[r²SCAN+rVV10] C2 Li1 Mo1(11-20) slab (R-3m), 9.2 Å film: density of states within about 0.2 eV of the Fermi level = 0.378 states/eV per atom
[r2SCAN meta-GGA] Ag2 Cu1 In1(11-20) slab (P3m1), 4.5 Å film (remark: doubtful): density of states within about 0.2 eV of the Fermi level = 0.394 states/eV per atom
[DFT (PBE)] Ir2Co (Immm), (100) surface, 6.7 Å film: density of states within about 0.2 eV of the Fermi level = 1.297 states/eV per atom, spin polarisation near the Fermi level = -18.41 %, largest spin moment on one atom = 1.691 μB
[DFT (PBEsol)] B20 nickel monosilicide(001) slab (P213), 6.8 Å film: density of states within about 0.2 eV of the Fermi level = 0.388 states/eV per atom
[r2SCAN meta-GGA] LaCu2In (Fm-3m), (110) surface, 9.6 Å film: density of states within about 0.2 eV of the Fermi level = 0.657 states/eV per atom
[DFT (PBE)] Al1 Lu1 Ni1 Re1 (F-43m): density of states within about 0.2 eV of the Fermi level = 0.793 states/eV per atom, mean Fermi velocity = 4.022 10⁵ m/s
[DFT (PBE)] rock-salt hafnium carbide(001) slab (Fm-3m), 18.6 Å film: density of states within about 0.2 eV of the Fermi level = 0.126 states/eV per atom
[DFT (PBE)] Al6 Cu1 Pt2(100) slab (I4/mmm), 8.3 Å film: density of states within about 0.2 eV of the Fermi level = 0.453 states/eV per atom
[DFT (PBEsol)] Ni, (110) film, about 9 Å thick: density of states within about 0.2 eV of the Fermi level = 1.922 states/eV per atom, spin polarisation near the Fermi level = -80.76 %, largest spin moment on one atom = 0.785 μB
[r2SCAN meta-GGA] Ge1 Ni2 Y2, (100) slab, about 8 Å thick (on the ordered crystal's own axes), with Co for the outermost Ni (remark: doubtful): density of states within about 0.2 eV of the Fermi level = 0.813 states/eV per atom
[DFT-LDA] trigonal barium disilicide(11-20) slab, 6.1 Å film: density of states within about 0.2 eV of the Fermi level = 0.581 states/eV per atom
[DFT (PBEsol)] PdNiGe (Pmn21), (100) surface, 7.8 Å film: density of states within about 0.2 eV of the Fermi level = 0.640 states/eV per atom
[MS2] C3 Nb1 Ta1 W1(110) slab (I4mm), 6.6 Å film: density of states within about 0.2 eV of the Fermi level = 0.459 states/eV per atom
[vdW-DF-C09] TaSSe (P63mc), sheet, 3 layers: density of states within about 0.2 eV of the Fermi level = 0.809 states/eV per atom
[WC] LiFeP (P4/nmm), (100) surface, 9.2 Å film (remark: doubtful): density of states within about 0.2 eV of the Fermi level = 0.667 states/eV per atom
[DFT (PBE)] ThCr2Si2-type LaCo2P2: density of states within about 0.2 eV of the Fermi level = 0.699 states/eV per atom, spin polarisation near the Fermi level = 41.39 %, largest spin moment on one atom = 0.424 μB; vs observed: ordered moment 0.46 μB (single crystal, for Co, 2 K, spontaneous magnetisation per Co)
[r²SCAN+SOC] Mo1 Ti1 (Cmmm): density of states within about 0.2 eV of the Fermi level = 1.106 states/eV per atom, mean Fermi velocity = 4.646 10⁵ m/s
[DFT (PBEsol)] FeB-type HfSi (Pnma), (100) surface, 10.2 Å film: density of states within about 0.2 eV of the Fermi level = 0.515 states/eV per atom
[DFT (PBEsol)] Mg1 Zr1(11-20) slab (R-3m), 7.6 Å film: density of states within about 0.2 eV of the Fermi level = 1.127 states/eV per atom
[DFT-LDA] B20 manganese monosilicide(001) slab, 8.9 Å film: density of states within about 0.2 eV of the Fermi level = 0.655 states/eV per atom, spin polarisation near the Fermi level = -29.64 %, largest spin moment on one atom = 2.768 μB
[DFT (PBEsol)] Au6Cu (R-3m), (11-20) surface, 7.3 Å film (remark: doubtful): density of states within about 0.2 eV of the Fermi level = 0.319 states/eV per atom
[DFT (PBEsol)] Mo1 Si6 V1 W1(100) slab (Fmm2), 6.7 Å film: density of states within about 0.2 eV of the Fermi level = 0.869 states/eV per atom
[DFT (PBEsol)] FePdNi (Imm2), (010) surface, 8.8 Å film: density of states within about 0.2 eV of the Fermi level = 1.069 states/eV per atom, spin polarisation near the Fermi level = -67.47 %, largest spin moment on one atom = 3.042 μB
[r2SCAN meta-GGA] Sc1 Sn3(0001) slab (P63/mmc), 11.3 Å film: density of states within about 0.2 eV of the Fermi level = 0.679 states/eV per atom